DFT results

When Cl incorporated on the S sublattice (ClS) in antifluorite K$_{2}$S (1/8 substitution) is calculated with r2SCAN meta-GGA, the lattice parameter a is 7.481 Å, the mean dopant-site bond length (CN = 8) is 3.375 Å and the change in average atomic volume is 2.952 %. We ran r2SCAN meta-GGA on monoclinic O$_{2}$Si [C2/c, no. 15] and found that its lattice parameter a is 8.920 Å, its unit-cell parameter b is 4.859 Å and its cell length c is 8.695 Å. We ran DFT (PBE) on tetragonal EuGa$_{4}$ [I4/mmm, no. 139] and found that its lattice parameter a is 4.431 Å, its cell length c is 10.62 Å, its mass per unit volume is 6.865 g/cm^3, its average distance from each atom to its closest neighbor is 2.719 Å and its average distance from Ga to its 4 nearest neighbors is 2.609 Å. In the lab, EuGa4 (I4/mmm) shows a = 4.38, c = 10.63 Å (BaAl4-type tetragonal, single crystal, 4.5 K, single-crystal TOF neutron diffraction). We ran r2SCAN meta-GGA on tetragonal HfN$_{2}$Ti [P4/mmm, no. 123] and found that its lattice parameter a is 3.112 Å and its cell length c is 4.394 Å. We ran DFT (PBEsol) on rhombohedral Al$_{3}$As$_{5}$In$_{2}$ [R3m, no. 160] and found that its lattice parameter a is 4.129 Å and its cell length c is 50.66 Å. We ran DFT (PBEsol) on theta-Al$_{2}$Cu [I4/mcm, no. 140] and found that its lattice parameter a is 5.998 Å and its cell length c is 4.829 Å. As measured, it has a = 6.062, c = 4.89 Å (tetragonal). We ran DFT (PBEsol) on Zr5CN4 [R-3m] and found that its lattice parameter a is 3.239 Å and its cell length c is 39.64 Å. When AlCu [R-3m] is calculated with DFT (PBE), the lattice parameter a is 2.782 Å, the cell length c is 12.36 Å, the mass per unit volume is 5.442 g/cm^3, the average distance from each atom to its closest neighbor is 2.613 Å and the closest atom–atom distance is 2.613 Å. Experimentally, AlCu (η, C2/m) has a density of 5.31 g/cm³. We ran DFT (PBE) on Ti3CN2 [P-3m1] and found that its lattice parameter a is 3.024 Å and its cell length c is 7.415 Å. When Mn incorporated on the Ni sublattice (MnNi) in tetragonal B$_{2}$CLuNi$_{2}$ [I4/mmm, no. 139] (1/10 substitution) is calculated with DFT (PBE), the lattice parameter a is 3.470 Å, the cell length c is 10.58 Å, the mean dopant-site bond length (CN = 4) is 2.029 Å and the change in average atomic volume is 0.139 %. We ran DFT (PBEsol) on Mn incorporated on the Ti sublattice (MnTi) in rhombohedral CNNbTi [R3m, no. 160] (1/7 substitution) and found that its lattice parameter a is 3.058 Å, its cell length c is 15.03 Å, its mean dopant-site bond length (CN = 6) is 2.149 Å and its change in average atomic volume is -0.629 %. We ran DFT (PBEsol) on Ru substituting for Co in CoNi3Al4 [R-3m] (1 in 4) and found that its lattice parameter a is 4.048 Å, its cell length c is 19.88 Å, its mean dopant-site bond length (CN = 8) is 2.515 Å and its change in average atomic volume is 1.182 %. We ran DFT (PBE) on a 2D sheet of Al$_{3}$Ga$_{2}$InTe$_{6}$ and found that its lattice parameter a is 7.210 Å and its thickness between the outermost atoms is 5.146 Å. We ran r2SCAN meta-GGA on cubic CTa [F-43m, no. 216] and found that its lattice parameter a is 4.818 Å, its mass per unit volume is 11.46 g/cm^3, its average distance from each atom to its closest neighbor is 2.086 Å and its closest atom–atom distance is 2.086 Å. In the lab, CTa (face-centred cubic, Fm-3m) shows a density of 14.4 g/cm³ (theoretical density). We ran DFT (PBE) on a film with its surfaces parallel to the (11-20) planes of BiLuSbSc (approximately 9 Å thick) and found that its lattice parameter a is 7.419 Å, its unit-cell parameter b is 7.430 Å, its average distance from each atom to its closest neighbor is 2.933 Å and its thickness between the outermost atoms is 7.025 Å. We ran DFT (PBEsol) on rhombohedral GeSi$_{3}$ [R3m, no. 160] and found that its lattice parameter a is 3.888 Å, its cell length c is 19.03 Å, its mass per unit volume is 3.136 g/cm^3, its average distance from each atom to its closest neighbor is 2.366 Å and its shortest distance between non-H atoms is 2.351 Å.